## O4 Si1 Ti1 in F4̄3m
AM05 results
volume: 21 Å³ per atom

## trigonal IrTe₂, under uniaxial strain of +1.5% in the [112̄0] direction
PBE+D3(BJ) results
volume: 24 Å³ per atom
observed: unstrained IrTe2 (C2): volume 23.77 Å³/atom (100 K, diffraction)